Calculated properties

DFT-r2SCAN gives FePd<sub>8</sub> [I4/mmm, #139] a mass per unit volume of 11.38 g/cm³, a formation energy with respect to competing phases of -8 meV atom⁻¹, an E<sub>coh</sub> of 4.26 eV/atom and a DOS at E<sub>F</sub> of 0.76 per eV per atom.
RPA, on RPBE's structures predicts that a L12 Pt<sub>3</sub>Zn(111) slab has a ΔE_H* (RPA) of -0.46 eV, an E<sub>ads</sub>^RPA(CO) of -1.28 eV and an atomic hydrogen adsorption energy minus CO adsorption energy within the random-phase approximation (RPA) of 0.82 eV.
DFT-r2SCAN gives KNaLaTaO<sub>5</sub> [P4/nmm, #129] a hydrogenic donor ionization energy E<sub>D</sub> of 168.74 meV, a donor Bohr radius of 3.8 Å and a total (electronic + ionic) dielectric constant ε<sub>0</sub> for screening of a point charge of 13.0.
DFT-r2SCAN gives TiMnSi<sub>2</sub> [Pbam, #55] a total magnetic moment per atom of 0.00 μB/atom.
HSE06+D3 gives Cd<sub>5</sub>OS<sub>4</sub> [I-4m2, #119] a total magnetic moment per atom of 0.00 μB/atom.
DFT-HSE06 gives sinhalite (MgAlBO<sub>4</sub>) an electron complexity factor (HSE06) of 1, a HSE06 electron effective mass along the lightest direction of 0.45 mₑ, a largest principal electron effective mass (HSE06) of 0.52 mₑ, a minimum vertical separation between the two lowest conduction bands near the CBM (HSE06) of 1.52 eV, an assured HSE06 conduction-band complexity factor of 1 and an assured m*<sub>DOS</sub>,e (HSE06) of 0.47 mₑ.
r2SCAN+U predicts that Ni2Mn3O8 [C2/m] has a maximum on-site magnetic moment of 2.59 μ_B, a magnetization of 0.45 T and a FM stabilisation energy against the most favourable competing order of -53 meV per magnetic atom.
DFT-r2SCAN predicts that Ga2GeO4(OH)2 [Pna21] has a mass per unit volume of 5.13 g/cm³, a formation energy with respect to competing phases of 20 meV atom⁻¹ and an E<sub>coh</sub> of 4.57 eV/atom.
DFT-r2SCAN predicts that an isolated Bi solute atom in epsilon-FeSi-type NiSi has an enthalpy of dissolution per Bi atom of 3.63 eV, a solution enthalpy ΔH<sub>sol</sub> of Bi at the solid solubility limit of 3.63 eV and a volume change per Bi solute atom of 17.8 Å3.
DFT-r2SCAN gives ScInSn [Cmcm, #63] a bulk elastic modulus of 68 GPa.
DFT-r2SCAN predicts that Co<sub>3</sub>Ga [P6<sub>3</sub>/mmc, #194] has a total magnetic moment per atom of 1.25 μB/atom.
r2SCAN+rVV10 gives AlSe [P6<sub>3</sub>/mmc, #194] a volume of 25.0 Å3/atom.
DFT-r2SCAN predicts that Li<sub>2</sub>Mg<sub>3</sub>Si<sub>2</sub> [P2/m, #10] (elements: metals) has a lowest E<sub>f</sub> (antisite pair) of -0.07 eV.
r2SCAN+rVV10 predicts that Bi<sub>24</sub>HfSb<sub>7</sub>Se<sub>48</sub> [Cm, #8] has a theoretical VBM–CBM gap of 0.00 eV.
DFT-r2SCAN gives GeMoO<sub>2</sub> [P-1, #2] a bulk elastic modulus of 116 GPa.
DFT-r2SCAN predicts that AgSb<sub>2</sub> [C2/c, #15] has a bulk elastic modulus of 46 GPa.
DFT-r2SCAN gives a KHg(010) slab [P-1, #2] an E<sub>surf</sub> of 0.20 J m⁻².
r2SCAN+rVV10 predicts that a BaAu<sub>2</sub>Bi<sub>2</sub>(11-1) slab [P2<sub>1</sub>/m, #11] has a work function Φ of 3.68 eV.
DFT-r2SCAN gives spinel Cu<sub>2</sub>GeO<sub>4</sub> [I4<sub>1</sub>/amd, #141] a bulk elastic modulus of 108 GPa.
DFT-r2SCAN gives a BaSn<sub>3</sub>O<sub>4</sub>(21-30) slab [P-62c, #190] an E<sub>surf</sub> of 0.44 J m⁻².
DFT-PBEsol predicts that YAu<sub>2</sub>Si<sub>2</sub> [I4/mmm, #139] has an average energy of a set of vacancies of 0.75 eV.
DFT-r2SCAN gives Mg<sub>2</sub>IrAl<sub>3</sub> [P6<sub>3</sub>/mmc, #194] a volume of 16.6 Å3/atom.
r2SCAN+U predicts that MnSb<sub>2</sub>O<sub>6</sub> [P321, #150] has a volume of 11.9 Å3/atom. Measurements on it find a volume of 11.75 Å³/atom (diffraction).
DFT-r2SCAN predicts that Sc<sub>6</sub>VO<sub>12</sub> [R-3, #148] has a volume of 11.0 Å3/atom.
DFT-HSE06 gives NaSnSbTe3 [C2/m] a theoretical VBM–CBM gap of 0.57 eV.
r2SCAN+U predicts that Y24Cu7MoO48 [P1] has a theoretical VBM–CBM gap of 0.58 eV.
DD-RSH-CAM with spin-orbit coupling gives Mg<sub>2</sub>In<sub>2</sub>S<sub>5</sub> [P-3m1, #164] a theoretical VBM–CBM gap of 2.67 eV.
r2SCAN+rVV10 predicts that Tl<sub>16</sub>Hg<sub>7</sub>TaTe<sub>16</sub> [P1, #1] has a heat of formation of -0.24 eV/atom.
DFT-r2SCAN gives a Zr<sub>6</sub>AlN(10-11) slab [R-3, #148] an E<sub>surf</sub> of 1.84 J m⁻².
DFT-r2SCAN gives Sr<sub>4</sub>Mg<sub>3</sub>Au [P4/mmm, #123] a bulk elastic modulus of 24 GPa.
DFT-r2SCAN gives an isolated Sb solute atom in TiTa<sub>2</sub>C<sub>3</sub> [Immm, #71] an enthalpy of dissolution per Sb atom of 5.05 eV, a solution enthalpy ΔH<sub>sol</sub> of Sb at the solid solubility limit of 5.05 eV and a volume change per Sb solute atom of 6.6 Å3.
DFT-PBEsol predicts that LuRu<sub>3</sub>B<sub>2</sub> [P6/mmm, #191] has a volume of 12.7 Å3/atom. As measured, LuRu3B2 (P6/mmm) has a volume of 12.88 Å³/atom (diffraction).